Computed values

Q: What does PET-OMat-S (machine-learned potential) give for PdTa₄ (I4/m) (remark: without LO-TO splitting)?
A: The highest optical phonon frequency at Γ is 176 cm^-1.

Task: estimate the MACE-MPA-0 (machine-learned potential) result for Ni₆TiAs (P4/mmm).
Answer: wavenumber of the lowest-lying optical phonon at the Brillouin zone centre (negative if imaginary) 112.4 cm^-1

Task: estimate the MS0 result for Y2NiGe3 (P6/mmm) (remark: doubtful: it includes the strain energy of another functional's geometry).
Answer: formation energy -0.81 eV/atom

Experiment gives Ba2MgWO6 (Fm-3m) a bulk modulus of 137 GPa (powder, high-pressure equation of state).
Q: What does SevenNet-l3i5 (machine-learned potential) give for cubic double perovskite barium magnesium tungstate?
A: The bulk modulus is 119 GPa.

Task: estimate the DFT (r2SCAN) result for Sr2LaTaO6 (C2/m).
Answer: formation energy -3.40 eV/atom

Q: What does DFT (PBEsol) give for Co₄Y₂Si₃P (P4mm) (-2% uniaxial strain along [110])?
A: The DOS within ~0.2 eV of EF is 0.609 states/eV per atom, the spin polarization near EF is 11.81 %, the maximum site-projected spin moment is 0.228 μ_B, the strain energy Es is 4.146 meV atom⁻¹ and the uniaxial stress σ (positive in tension) is -5.082 GPa.

Q: What does SevenNet-l3i5 (machine-learned potential) give for NiVGe (P-62m)?
A: The formation energy is -0.35 eV/atom.

Task: estimate the PET-MAD-S 1.6 (machine-learned potential) result for Be₄CsAs₃ (P4/mmm) (+1.5% uniaxial strain along [001]).
Answer: volume 18.9 Å³/atom

Task: estimate the r2SCAN-L result for AlAg₂PbSe₄ (I222).
Answer: DOS within ~0.2 eV of EF 0.326 states/eV per atom

Task: estimate the DFT-LDA result for MnPtAu2 (P4/mmm) (remark: not the ground state).
Answer: magnetic moment per atom 1.19 Bohr magnetons per atom

Task: estimate the MGGAC result for AuPTe (Cm) (+2.4% uniaxial strain along [010]).
Answer: calculated band gap Eg 0.00 eV

Q: What does WC give for NiCo3Al4 (P4/mmm)?
A: The volume is 11.5 Å³/atom.

In the lab, Ne (Fm-3m) at ambient pressure shows an optical gap of 17.36 eV (n=1 exciton in VUV absorption).
Task: estimate the LDA+SOC result for Ne (P63/mmc) (at 1.5 GPa).
Answer: calculated minimum direct energy gap 11.78 eV

Experiment gives SrAu5 (P6/mmm) a volume of 21.10 Å³/atom (diffraction).
Task: estimate the DFT (PBEsol) result for SrAu5 (P6/mmm).
Answer: volume 20.7 Å³/atom

Task: estimate the rev-vdW-DF2 result for C5N4 (R3c) (+1% biaxial strain in the (11-20) plane).
Answer: strong-absorption edge at α = 10 × 10⁴ cm⁻¹ 5.945 eV, R at 589 nm 8.257 %, refractive index at 589 nm 1.806, extinction coefficient κ (λ = 589 nm) 0.000, refractive index at 193 nm 3.189 and extinction coefficient κ (λ = 193 nm) 0.779

Task: estimate the DFT (r2SCAN) result for CuSrF₆ (R-3m) (remark: doubtful: it includes the strain energy of another functional's geometry).
Answer: formation energy -2.42 eV/atom

Task: estimate the DFT (PBEsol) result for SnGe5S6 (P2/m).
Answer: formation energy -0.29 eV/atom

Q: What does DFT (r2SCAN) give for AgRu₅MoW (Amm2) (+2.4% biaxial strain in the (001) plane)?
A: The volume is 14.8 Å³/atom.

Q: What does DFT-LDA give for Cd₅SeTe₄ (I-4m2)?
A: The mh* (harmonic average over directions) is 0.104 m_0.

Task: estimate the SevenNet-0 (machine-learned potential) result for TaInP₂O₈ (C2/m) (remark: without LO-TO splitting).
Answer: highest optical phonon frequency at Γ 1185 cm^-1

Task: estimate the PET-OMAD-S (machine-learned potential) result for LiPd₃La₄ (Pmm2).
Answer: bulk modulus 51 GPa

Task: estimate the DFT (r2SCAN) result for AlScLu₂O₆ (C2/m).
Answer: calculated band gap Eg 4.54 eV

Task: estimate the DFT (r2SCAN) result for Al₂NiRu (P4/mmm) (remark: without LO-TO splitting).
Answer: highest optical phonon frequency at Γ 392 cm^-1

Q: What does DFT (r2SCAN) give for ZnRuBa₂N (P4/mmm)?
A: The bulk modulus is 60 GPa.